silicon-II by PBE => density of states within about 0.2 eV of the Fermi level 0.361 states/eV per atom, mean Fermi velocity 12.46 10⁵ m/s, shear modulus (Hill average) 51.35 GPa, Young's modulus (Hill average) 132.8 GPa, energy relative to the diamond structure 289.6 meV/atom; vs expt.: Si (Fd-3m): shear modulus = 66.6 GPa (isotropic aggregate from single-crystal elastic constants), Young's modulus = 160 GPa (300 K, nominal value)
ZnNiO2 in P-4m2, no. 115 by MACE-MPA-0 (machine-learned potential) (remark: not the ground state; doubtful: it relaxed to a cell whose proportions differ from the given one's by over 8%) => shear modulus (Hill average) 33.82 GPa, Young's modulus (Hill average) 93.56 GPa, highest zone-centre vibration of the computed cell 463.9 cm⁻¹
AlNiAg in R3m, no. 160 by SevenNet-l3i5 (machine-learned potential) => bulk modulus 121 GPa
Ru2NbTi in Fm-3m, no. 225 by PW91 (remark: doubtful) => density of states within about 0.2 eV of the Fermi level 0.843 states/eV per atom
Pb3SnC2Ge2 in P3m1, no. 156 by WC => density of states within about 0.2 eV of the Fermi level 0.353 states/eV per atom
Ti4CN3 in Cmmm, no. 65, under biaxial strain of -0.5% in the (100) plane by PBE => longest distance from C to its first shell of neighbours 2.121 Å, strain normal to the (100) plane 0.281 %
ordered W0.5Mo1.5IrPt in Pmm2, no. 25, uniaxial strain ∥ [010]: +2.4% by PBEsol => density of states within about 0.2 eV of the Fermi level 0.552 states/eV per atom, energy relative to the unstrained cell 12.43 meV/atom, uniaxial stress, positive in tension 10.70 GPa
NiPt3Ti4Si8 in Pm, no. 6 by PET-OMat-S (machine-learned potential) (remark: without LO-TO splitting) => highest zone-center phonon 436 cm⁻¹
omega-phase titanium by CHGNet 0.3.0 (machine-learned potential) => volume 17 Å³ per atom; vs expt.: Ti (P63/mmc): volume = 17.66 Å³/atom (diffraction)
TiNbO4 in Pmn21, no. 31 by r2SCAN+rVV10 => theoretical band gap 0.0 eV
Sn2CGe in P63mc, no. 186, under biaxial strain of +1% in the (0001) plane by PBEsol => volume 22 Å³ per atom
Pb2RbI5 in I4/mcm, no. 140, under 6 GPa pressure by PBEsol => lattice constant a 8.411 Å, lattice constant c 14.06 Å, density 7.576 g/cm³, mean distance to the nearest neighbour 3.168 Å, shortest distance from I to its first shell of neighbours 3.109 Å, longest distance from I to its first shell of neighbours 3.193 Å
cubic LAO, applied [110]–[001] shear of +0.75% by r²SCAN => theoretical band gap 3.8 eV; vs expt.: unstrained LaAlO3 (perovskite, R-3c): band gap = 5.6 eV
VMoS2Se2 in P3m1, no. 156, under biaxial strain of -1.5% in the (0001) plane by PBE+D3(BJ) => theoretical band gap 0.0 eV
Sn2CdAu in P-6m2, no. 187, P-6m2 atomic arrangement with 25% mixed pairs by PBE => theoretical band gap 0.0 eV
magnesium tin nitride in P3m1, no. 156, under 16 GPa pressure by PBE => volume 13 Å³ per atom
AuRuGe2 in Pmn21, no. 31 by PBEsol => density 11.37 g/cm³, mean distance to the nearest neighbour 2.479 Å, lattice constant a 3.667 Å, lattice constant b 5.610 Å, lattice constant c 6.295 Å, mean distance from the Ru site to its 10 nearest neighbours 2.729 Å
Ga3PAsSb in Cm, no. 8 by PBEsol => electron effective mass 0.04 electron masses
Pd4GeSi3 in Pm by PET-OMat-S (machine-learned potential) => shear modulus (Hill average) 48.51 GPa, Young's modulus (Hill average) 130.2 GPa
TiBi2SrO6 in R32, no. 155 by LDA (remark: doubtful: it includes the strain energy of another functional's geometry) => formation energy -2.2 eV per atom
rutile niobium dioxide by PBEsol => volume 12 Å³ per atom; vs expt.: NbO2 (I41/a): volume = 11.72 Å³/atom (diffraction)
LiNbO3-type ZnGeO3 in R3c by PBEsol => theoretical band gap 1.2 eV
ordered InP0.75As0.25 in R3m, no. 160, under biaxial strain of +2% in the (0001) plane by PBE+D3(BJ) => volume 27 Å³ per atom
ZrSiC2 in R3m by PBEsol => electron effective mass 0.73 electron masses
GeSi2 in Imma by r²SCAN => volume 21 Å³ per atom
Ni2PtGeSi2 in Pm, no. 6 by PET-OMat-S (machine-learned potential) => formation energy -0.4 eV per atom
GeBiSbS4 in I-4m2 by PBE => formation energy -0.2 eV per atom
NbWCN in P4/mmm, no. 123 by LDA => volume 10 Å³ per atom
V4Cr2O13 in Fmmm, no. 69 by PBE+U => largest spin moment on one atom 2.490 μB
AlPdZn2 in F-43m, no. 216 by PET-MAD-S 1.6 (machine-learned potential) => volume 14 Å³ per atom
Pd3Sc in Pm-3m, no. 221, with the lattice vectors of ScAl3 by PBEsol => mean distance to the nearest neighbour 2.880 Å, mean distance from the Pd site to its 12 nearest neighbours 2.880 Å
Bi3SbTe6, 2D slab, strained +3.2% along both in-plane axes by HSE06@PBE => theoretical smallest direct gap 1.449 eV